We ran PBE+U on BaScCo2O5 (space group P4/nmm) and found that its maximum local spin moment is 2.890 μ_B. We ran PBE+D3(BJ) on CdZnSe2 (space group R3m, no. 160) (+1.5% biaxial strain in the (0001) plane) (remark: doubtful: it includes the strain energy of another functional's geometry) and found that its strain energy per atom is 2.383 meV per atom. When InSn (space group R-3m) is calculated with GGA-PBEsol, the computed energy band gap is 0.00 eV. Measurements on InSn (phase not stated) find a band gap of 0 eV (a metal, no gap). We ran PBE0@PBE on K2Te (space group Fm-3m) (+1% biaxial strain in the (110) plane, other dimensions held) and found that its computed energy band gap is 3.48 eV. When GePbCSn (space group R3m) is calculated with PET-OMAD-S (machine-learned potential), the formation energy per atom is 0.76 eV atom⁻¹. When Nb3Ru8Al (space group R3m) is calculated with revPBE, the density of electronic states g(E) within roughly 0.4 eV on either side of the Fermi level is 1.110 states/eV per atom. When MnTe (space group P63/mmc) (+2.25% shear strain between [11-20] and [0001]) is calculated with PET-OMat-S (machine-learned potential) (remark: doubtful: it relaxed to a cell whose proportions differ from the given one's by over 8%), the strain energy per atom is 0.842 meV per atom and the shear stress is 0.498 GPa. We ran GGA-PBEsol on L21 Ru2FeSn (+2.4% biaxial strain in the (001) plane) and found that its magnetic moment is 1.04 μB/atom. As measured, unstrained Ru2FeSn (Heusler, Fm-3m) has a saturation moment per atom of 0.825 μB (77 K, in a field of 7 kOe). We ran GFN1-xTB (tight binding) on B6N5P (space group P-62m, no. 189) and found that its bulk modulus B_0 is 121 GPa. We ran GGA-PBEsol on InGa3Sb4 (space group P3m1, no. 156) (+1.5% biaxial strain in the (0001) plane) and found that its strain energy per atom is 4.324 meV per atom and its mean biaxial stress (tension positive) is 1.501 GPa. When Ca4Fe2O7 (space group Cmce, no. 64) is calculated with PBE+U, the magnetic moment is 0.00 μB/atom. When PdTe2 (palladium ditelluride) (space group P-3m1, no. 164) is calculated with PBE+D3(BJ), the density of electronic states g(E) within roughly 0.2 eV on either side of the Fermi level is 0.482 states/eV per atom, the mean carrier speed at the Fermi energy is 6.790 10⁵ m/s, the orientationally averaged unscreened plasma frequency is 5.992 eV, the basal-plane Drude plasma energy ħω_p is 6.153 eV, the ħω_p,c is 5.656 eV and the ρ × λ (directional average) is 11.96 10⁻¹⁶ Ω m². In the lab, it shows a plasma energy of 4.5 eV (in the basal plane, 10 K, infrared reflectivity). We ran HSE on a two-dimensional (2D) nanosheet of Mo2S3Te (remark: doubtful) and found that its valence band maximum below the vacuum level is 5.42 eV. When Pb2SnTiS6 (space group Pmm2, no. 25) is calculated with GGA-PBE, the formation energy per atom is -0.60 eV atom⁻¹. We ran GGA-PBE on Ta5NbSb2 (space group P-4m2, no. 115) (-2% biaxial strain in the (001) plane) and found that its cell volume per atom is 18.1 Å^3/atom. We ran PBE+U on CaLaV2O6 (space group P21) and found that its maximum local spin moment is 1.620 μ_B. We ran r²SCAN on Ni3Sb (space group P63/mmc, no. 194) (+1.5% biaxial strain in the (0001) plane) and found that its density of electronic states g(E) within roughly 0.2 eV on either side of the Fermi level is 0.797 states/eV per atom, its strain energy per atom is 4.635 meV per atom and its mean biaxial stress (tension positive) is 3.765 GPa. We ran WC on CuAl2-type dimolybdenum boride and found that its density of electronic states g(E) within roughly 0.2 eV on either side of the Fermi level is 0.715 states/eV per atom. We ran rigid-ion Morse (force field) on TiSi3O8 (space group R3m, no. 160) and found that its cell volume per atom is 18.5 Å^3/atom. We ran GGA-PBE on KLiTaNbO6 (space group C2, no. 5) (on the lattice of LiAgTaNbO6) and found that its computed smallest valence-to-conduction band gap at the same k-point is 3.911 eV. When WMoO6 (space group P21, no. 4) (-2% biaxial strain in the (001) plane) is calculated with GGA-PBEsol (remark: doubtful), the average electron effective mass is 0.36 m0. When Mo4AlSe8 (space group F-43m, no. 216) is calculated with PET-OMat-S (machine-learned potential), the bulk modulus B_0 is 75 GPa. We ran GGA-PBE on δ-AuSn (+1% uniaxial strain along [1-100]) and found that its lattice parameter a is 4.438 Å, its cell parameter along the c axis is 5.655 Å, its density ρ is 10.97 g cm⁻³, its mean distance to the closest neighbouring atom is 2.871 Å, its shortest Sn–neighbor distance in the first coordination shell is 2.915 Å and its longest center-to-vertex distance in the Sn coordination polyhedron is 2.918 Å. As measured, unstrained AuSn (NiAs type, P63/mmc) has a = 4.31, c = 5.5 Å (composition may deviate from nominal). As measured, unstrained AuSn (δ, P63/mmc) has a density of 11700 kg/m³, or 11.7 g/cm³. We ran GFN1-xTB (tight binding) on AgCuCl2 (space group P3m1) (+1.2% biaxial strain in the (0001) plane) and found that its strain energy per atom is 1.052 meV per atom and its mean biaxial stress (tension positive) is 0.599 GPa. When a two-dimensional (2D) nanosheet of SnS (tin(II) sulfide) (+1.5% biaxial strain in its plane) is calculated with HSE03, the computed smallest valence-to-conduction band gap at the same k-point is 1.786 eV. When Ga5P3As2 (space group R3m, no. 160) (-1% uniaxial strain along [0001]) is calculated with CHGNet 0.3.0 (machine-learned potential), the strain energy per atom is 0.337 meV per atom and the axial stress under uniaxial loading (tensile positive) is -0.442 GPa. We ran GGA-PBEsol on Pb2ZrTiO6 (PZT 50/50) (space group P4mm, no. 99) (-1.5% biaxial strain in the (001) plane) and found that its lattice parameter a is 5.545 Å, its cell parameter along the c axis is 4.382 Å, its density ρ is 8.006 g cm⁻³, its mean distance to the closest neighbouring atom is 2.024 Å, its shortest O–neighbor distance in the first coordination shell is 1.751 Å and its longest center-to-vertex distance in the O coordination polyhedron is 2.067 Å. When SnTi3Se8 (space group P-4, no. 81) is calculated with LDA, the computed energy band gap is 0.58 eV. When rutile GeO2 (space group P42/mnm) (+2% uniaxial strain along [001]) is calculated with GGA-PBEsol (remark: without LO-TO splitting), the highest-frequency Γ mode without LO–TO splitting is 814 cm⁻¹. Measurements on unstrained GeO2 (rutile-type, P42/mnm) find a highest zone-centre phonon of 873 cm⁻¹ (300 K, micro-Raman spectroscopy). When LaYSc2O6 (space group P-6m2, no. 187) (+1% uniaxial strain along [1-100]) is calculated with GGA-PBE, the average strain perpendicular to the loading direction is -0.342 %. We ran SevenNet-0 (machine-learned potential) on NiAg (space group Pm-3m) and found that its total energy with respect to the P4/mmm structure is 50.86 meV per atom. We ran GGA-PBE on Ta3Te4 (space group C2/m, no. 12) and found that its computed energy band gap is 0.00 eV.